[DFT (PBEsol)] rutile-type zirconium dioxide: average volume per atom = 13 Å³ per atom; vs measured: ZrO2 (P21/c): volume 11.73 Å³/atom (298 K, diffraction)
[DFT (PBEsol)] orthorhombic Li2NbO6Ta in Pmm2: average volume per atom = 12 Å³ per atom